Calculated properties

compound	space group	measured	functional	remark	result
B1 PbS	-	bulk modulus = 58.6 GPa (galena, single crystal, 298 K, adiabatic)	r²SCAN+rVV10	-	highest mode slope 13.7 cm-1/GPa; highest mode Gruneisen parameter 13.7; least Gruneisen parameter of modes from 50 cm-1 13.7; bulk modulus 61 GPa
tetragonal YSi2	-	-	r2SCAN	In frozen waves, with the same functional and other k-points, the mode nearest to the one at 298 cm⁻¹ lies at 273, so that frequency is doubtful	highest mode slope 9.6 cm-1/GPa; highest mode Gruneisen parameter 2.06; least Gruneisen parameter of modes from 50 cm-1 1.23; bulk modulus 92 GPa
La2RhIn8	P4/mmm	-	r2SCAN	-	highest mode slope 5.7 cm-1/GPa; highest mode Gruneisen parameter 2.13; least Gruneisen parameter of modes from 50 cm-1 1.1; bulk modulus 64 GPa
FeCo6Ga5	Cmmm	-	r2SCAN	-	highest mode slope 3.3 cm-1/GPa; highest mode Gruneisen parameter 2.12; least Gruneisen parameter of modes from 50 cm-1 1.4; bulk modulus 181 GPa
MgB9N	R-3m	-	r2SCAN	-	highest mode slope 8.0 cm-1/GPa; highest mode Gruneisen parameter 1.43; least Gruneisen parameter of modes from 50 cm-1 -0.15; bulk modulus 215 GPa
Ni7Zn6Ge2	Fd-3m	-	r2SCAN	-	highest mode slope 4.1 cm-1/GPa; highest mode Gruneisen parameter 2.32; least Gruneisen parameter of modes from 50 cm-1 0.9; bulk modulus 158 GPa
Mg2Sn2AsP3	C2	-	r²SCAN+rVV10	-	highest mode slope 8.8 cm-1/GPa; highest mode Gruneisen parameter 1.51; least Gruneisen parameter of modes from 50 cm-1 -1.7; bulk modulus 62 GPa
rhombohedral GeTe	-	bulk modulus = 49.9 GPa	r²SCAN+rVV10	-	highest mode slope -5.4 cm-1/GPa; highest mode Gruneisen parameter -1.30; least Gruneisen parameter of modes from 50 cm-1 -2.4; bulk modulus 36 GPa
MnSnF6	R-3	-	r²SCAN+U	-	highest mode slope -2.9 cm-1/GPa; highest mode Gruneisen parameter -0.06; least Gruneisen parameter of modes from 50 cm-1 -0.3; bulk modulus 12 GPa
antiperovskite Mn3SnN	-	-	r2SCAN	-	highest mode slope 9.5 cm-1/GPa; highest mode Gruneisen parameter 1.76; least Gruneisen parameter of modes from 50 cm-1 1.37; bulk modulus 89 GPa
Mn3Pd5	Cmmm	-	r2SCAN	-	highest mode slope 3.1 cm-1/GPa; highest mode Gruneisen parameter 2.08; least Gruneisen parameter of modes from 50 cm-1 1.6; bulk modulus 149 GPa
cubic Laves phase CaNi2	-	-	r2SCAN	-	highest mode slope 2.1 cm-1/GPa; highest mode Gruneisen parameter 0.87; least Gruneisen parameter of modes from 50 cm-1 0.4; bulk modulus 100 GPa
Pt3In2	P63/mmc	-	r2SCAN	-	highest mode slope 3.0 cm-1/GPa; highest mode Gruneisen parameter 1.95; least Gruneisen parameter of modes from 50 cm-1 0.5; bulk modulus 141 GPa
CsBr3	Pnma	-	r²SCAN+rVV10	-	highest mode slope 4.7 cm-1/GPa; highest mode Gruneisen parameter 0.27; least Gruneisen parameter of modes from 50 cm-1 0.19; bulk modulus 12 GPa
β-Zn2V2O7	C2/m	Zn2V2O7 (C2/c): bulk modulus = 58 GPa (powder, synchrotron XRD under pressure)	r2SCAN	-	highest mode slope 1.8 cm-1/GPa; highest mode Gruneisen parameter 0.16; bulk modulus 83 GPa
TiSn7O16	Immm	-	r2SCAN	-	highest mode slope 6.0 cm-1/GPa; highest mode Gruneisen parameter 1.62; least Gruneisen parameter of modes from 50 cm-1 -6.0; bulk modulus 207 GPa
LaPt2B	P6_222	-	r2SCAN	-	highest mode slope 6.1 cm-1/GPa; highest mode Gruneisen parameter 1.35; least Gruneisen parameter of modes from 50 cm-1 0.3; bulk modulus 135 GPa
Ti3Se4	P63/m	-	r2SCAN	-	highest mode slope 5.2 cm-1/GPa; highest mode Gruneisen parameter 0.99; bulk modulus 58 GPa
GeAsSe	Pnna	-	r²SCAN+rVV10	-	highest mode slope 2.9 cm-1/GPa; highest mode Gruneisen parameter 0.20; least Gruneisen parameter of modes from 50 cm-1 -0.2; bulk modulus 23 GPa
CaCu5-type SrCu5	P6/mmm	-	r2SCAN	-	highest mode slope 5.5 cm-1/GPa; highest mode Gruneisen parameter 2.06; least Gruneisen parameter of modes from 50 cm-1 0.3; bulk modulus 91 GPa
Hf3GeN2	P6_3/mmc	-	r2SCAN	-	highest mode slope 3.8 cm-1/GPa; highest mode Gruneisen parameter 1.49; least Gruneisen parameter of modes from 50 cm-1 1.49; bulk modulus 206 GPa
perovskite YGaO3	-	-	r2SCAN	-	highest mode slope 5.7 cm-1/GPa; highest mode Gruneisen parameter 1.68; least Gruneisen parameter of modes from 50 cm-1 0.74; bulk modulus 201 GPa
TiPdGe	P-62m	-	r2SCAN	-	highest mode slope 3.1 cm-1/GPa; highest mode Gruneisen parameter 1.97; least Gruneisen parameter of modes from 50 cm-1 1.7; bulk modulus 162 GPa
AgCu2SnF8	C2/m	-	r2SCAN	-	highest mode slope 1.8 cm-1/GPa; highest mode Gruneisen parameter 0.15; least Gruneisen parameter of modes from 50 cm-1 -0.9; bulk modulus 42 GPa